How well do first-principles methods describe NH4VO(PO4)·H2O (P21)?

Volume: calculated: r2SCAN+U+rVV10 9.01 Å³/atom | measured: 9.38 Å³/atom (298 K, diffraction)